Calculated properties

CoPd₃ (Pmmn), spins up-down-up-down by r²SCAN-L => DOS within ~0.4 eV of EF 1.328 states/eV per atom, highest spin moment of any atom 2.146 Bohr magnetons, ΔE with respect to the parallel-spin start 155.9 meV per Co atom; vs experiment: CoPd3 (alloy, Fm-3m): ordered moment = 2 μB (for Co, neutron diffuse scattering)
ZrNbMo2Cr4C4 (I4mm), at 2.5 GPa by DFT-r2SCAN => DOS within ~0.4 eV of EF 0.597 states/eV per atom
orthorhombic MnCoSi (Pnma), -2% uniaxial strain along [010] by DFT-PBEsol => DOS within ~0.4 eV of EF 0.753 states/eV per atom, spin polarization ratio near the Fermi energy -16.80 %, highest spin moment of any atom 2.695 Bohr magnetons, elastic strain energy 2.866 meV per atom, axial stress under uniaxial loading (tensile positive) -3.636 GPa; vs experiment: unstrained MnCoSi (Pnma): ordered moment = 2.6 μB (for Mn, 4.2 K, neutron diffraction)
Fe₂CoNi₉ (P4/mmm) by DFT-PBEsol => DOS within ~0.4 eV of EF 1.093 states/eV per atom, spin polarization ratio near the Fermi energy -66.37 %, highest spin moment of any atom 2.782 Bohr magnetons
IrMn (P4/mmm) by DFT-r2SCAN => DOS within ~0.4 eV of EF 1.108 states/eV per atom, highest spin moment of any atom 3.466 Bohr magnetons, orbital contribution to the magnetic moment of the most magnetic element 0.074 Bohr magnetons
Fe5Pb (P4/mmm), spins alternating (110) planes by DFT-HSE06 => DOS within ~0.4 eV of EF 0.397 states/eV per atom, highest spin moment of any atom 3.119 Bohr magnetons
Mn3Si2Te6 (P-31c), at 3 GPa by DFT-r2SCAN (remark: not the ground state) => DOS within ~0.4 eV of EF 0.410 states/eV per atom, spin polarization ratio near the Fermi energy 11.94 %, highest spin moment of any atom 3.935 Bohr magnetons; vs experiment: Mn3Si2Te6 (P-31c) at ambient pressure: ordered moment = 4.2 μB (single crystal, for Mn, 4 K, single-crystal neutron diffraction)
Ta₂TiWCo₈ (P-4m2), at 6 GPa by DFT (LDA) => DOS within ~0.4 eV of EF 1.556 states/eV per atom, spin polarization ratio near the Fermi energy -1.15 %, highest spin moment of any atom 0.045 Bohr magnetons
CaIn₅O₈ (F-43m), at 10 GPa by MS-B86bl => DOS within ~0.4 eV of EF 0.081 states/eV per atom
LaY₅Bi₆ (C2/m), -0.8% uniaxial strain along [100] by DFT-PBEsol => DOS within ~0.4 eV of EF 0.180 states/eV per atom, elastic strain energy 0.366 meV per atom, axial stress under uniaxial loading (tensile positive) -0.469 GPa
Fe₃Pt₂Pd (P4/mmm), spins 120° spiral by DFT (LDA) => DOS within ~0.4 eV of EF 1.410 states/eV per atom, highest spin moment of any atom 2.700 Bohr magnetons, relative energy ΔE (FM start = 0) 168.2 meV per Fe atom
ordered HfSe₁.₇₅Te₀.₂₅ (P3m1), on the lattice of Pt4Se7Te by N12 => DOS within ~0.4 eV of EF 0.220 states/eV per atom